First-principles data

Crystal, Symmetry, Functional, Mean atomic volume [A^3/atom], lab value
SnPtSe4, C2/m, PBE+D3(BJ), 22.9, -
triclinic ScGaAl2P4, P1, PET-OMat-S (machine-learned potential), 22.2, -
TiNbRu2, P4/mmm, PBEsol, 14.7, -
ZnCd4S4Se, Cm, PET-MAD-S 1.6 (machine-learned potential), 24.7, -
orthorhombic ordered GaAs0.5Sb0.5, Pmc21, r²SCAN, 25.7, -
orthorhombic tridymite (silicon(IV) oxide), C2221, PBE, 15.7, volume = 15.08 Å³/atom (diffraction)
orthorhombic Sc2InN3, Immm, PBEsol, 11.7, -
monoclinic Na2LiBi3S6, C2/m, PBE, 23.6, -
orthorhombic vanadium disilicide (VSi2), Fddd, PET-OMAD-S (machine-learned potential), 12.5, VSi2 (P6422): volume = 12.82 Å³/atom (diffraction)
trigonal ordered Hf0.75Zr0.25Mn2, P3m1, PET-OMat-S (machine-learned potential), 14.1, -
monoclinic SnGeSi8C10, Pm, PET-MAD-S 1.6 (machine-learned potential), 11.1, -
orthorhombic IrNiSi2, Pmn21, PET-OMAD-S (machine-learned potential), 13.1, -
Li4Cl3F, Pm-3m, PBE, 15.2, -
greenockite (cadmium monosulfide), -, PBE+D3(BJ), 25.6, volume = 25.12 Å³/atom (diffraction)
monoclinic Ga2In2AsSb3, Cm, PBEsol, 30.0, -
hexagonal NaBi4O6I, P6/mmm, PBE, 26.9, -
rock-salt KCl, Fm-3m, MACE-MPA-0+D3(BJ) (machine-learned potential), 30.9, volume = 31.15 Å³/atom (diffraction)
Sb4Se3Te3, Pm, PBE+D3(BJ), 28.9, -
tetragonal Si2CGe, I-42d, PBEsol, 14.9, -
YB2C2, P4/mbm, PET-OMat-S (machine-learned potential), 10.2, -
chalcopyrite ZnSnP2, I-42d, SevenNet-0 (machine-learned potential), 23.3, -
orthorhombic BaPbTi2O6, Pmm2, PBE, 14.0, -
tetragonal Na2PdH4, I4/mmm, r²SCAN, 12.9, -
PtPdSi4, R-3m, PBE, 15.7, -